Task: estimate the TM result for a neutral scandium self-interstitial (Sc(i)) in monoclinic Sc5CO5 (space group #12) (cell size N_atoms = 33).
Answer: density of states within about 0.4 eV of the Fermi level 0.238 states/eV per atom

Task: estimate the PBEsol result for tetragonal Pb2ClF5 (space group #107).
Answer: volume 24.1 Å³ per atom

Task: estimate the r2SCAN result for neutral interstitial hydrogen (H(i)) in tetragonal rubidium lithium telluride RbLiTe (space group #129) (pure-element reservoirs, 48-atom supercell).
Answer: defect formation energy 1.97 eV

Q: What does r2SCAN give for the (110) tetragonal Al2GeS surface (space group #122) (3.9 Å thick)?
A: The electron affinity is 3.60 eV.

Q: What does PBEsol give for the (110) tetragonal Ta-W-Mo compound TaW5Mo4 surface (space group #123) (8.9 Å thick)?
A: The density of states within about 0.2 eV of the Fermi level is 0.802 states/eV per atom.

Q: What does HSE06 give for the (110) tetragonal Li2BrI surface (space group #122) (4.3 Å thick)?
A: The calculated smallest direct gap is 5.917 eV.

Task: estimate the LDA result for monoclinic Al2BiBO6 (space group #5) (remark: doubtful: it includes the strain energy of another functional's geometry).
Answer: energy of formation -2.62 eV per atom

Q: What does HSE06 give for the (001) orthorhombic Sr-Cu-Sn compound SrCuSn2 surface (space group #63) (6.8 Å thick)?
A: The calculated band gap is 0.00 eV.

Task: estimate the SevenNet-0 (machine-learned potential) result for orthorhombic Ba-Pd-Zn compound BaPdZn2 (space group #63) (remark: doubtful: it relaxed to a cell whose proportions differ from the given one's by over 8%).
Answer: volume 24.3 Å³ per atom

Task: estimate the r²SCAN+rVV10 result for the (001) orthorhombic manganese phosphide Mn3P surface (space group #63) (8.6 Å thick) (remark: not the ground state).
Answer: net moment 2.65 μB per atom

Task: estimate the vdW-DF-cx result for Fe substituting for Co in Rb2RhCo2S4 (space group Fmmm) (1 in 8).
Answer: calculated gap between filled and empty levels 0.186 eV

Task: estimate the MACE-MPA-0 (machine-learned potential) result for a neutral manganese vacancy (V(Mn)) in monoclinic Sc-Mn-Ni compound Sc2MnNi2 (space group #12) (pure-element reservoirs, 30-atom supercell).
Answer: defect formation energy 1.25 eV

Task: estimate the PBEsol result for hexagonal ytterbium gold indium germanide Yb3AuIn3Ge2 (space group #189).
Answer: volume 22.1 Å³ per atom
When Yb3AuIn3Ge2 (P-62m) is measured, the volume is 22.77 Å³/atom (293 K, diffraction).

Q: What does r2SCAN give for iron substituting for copper (Fe(Cu)) in tetragonal Ca-Ni-Cu compound Ca3Ni4Cu4 (space group #121) (substitution level 1/12)?
A: The density of states within about 0.4 eV of the Fermi level is 0.501 states/eV per atom, the spin polarisation near the Fermi level is -21.87 %, the net spin moment of the cell is 4.298 μB and the largest spin moment on one atom is 3.142 μB.

Q: What does HSE06 give for trigonal HfSc3C2S2 (space group #156)?
A: The density of states within about 0.2 eV of the Fermi level is 0.215 states/eV per atom.

Task: estimate the PET-OMAD-S (machine-learned potential) result for hexagonal Sc-Pt-Zn compound ScPt2Zn (space group #194).
Answer: volume 16.7 Å³ per atom

Task: estimate the r²SCAN+D3(BJ) result for the (101) tetragonal Sn4SbAs2 surface (space group #121) (15.7 Å thick).
Answer: work function 4.34 eV

Task: estimate the vdW-DF result for orthorhombic Ca-Zn-Ga compound Ca6Zn5Ga (space group #65).
Answer: density of states within about 0.4 eV of the Fermi level 0.626 states/eV per atom

Task: estimate the v2-sregTM result for the (100) surface of Hf2WGa2 (space group P4/mbm) (10.3 Å film).
Answer: density of states within about 0.2 eV of the Fermi level 0.886 states/eV per atom

Q: What does PBEsol give for monoclinic AlIn4P4Sb (space group #8) (remark: doubtful: it relaxed to a cell whose proportions differ from the given one's by over 8%)?
A: The energy of formation is -0.19 eV per atom.

Task: estimate the HSE06 result for the (100) surface of BaSrCrO4 (space group P21/m) (11.1 Å film).
Answer: largest spin moment on one atom 1.599 μB

Q: What does PBEsol give for the (110) surface of InSnI3 (space group C2/m) (8.6 Å film)?
A: The electron affinity is 3.57 eV.

Task: estimate the LDA result for neutral interstitial oxygen (O(i)) in monoclinic potassium strontium thorium selenide K2SrThSe4 (space group #10) (pure-element reservoirs, 32-atom supercell) (remark: doubtful: it includes the strain energy of another functional's geometry).
Answer: defect formation energy -1.95 eV

Task: estimate the r2SCAN result for Zr2PbC (space group P63/mmc).
Answer: density of states within about 0.2 eV of the Fermi level 0.396 states/eV per atom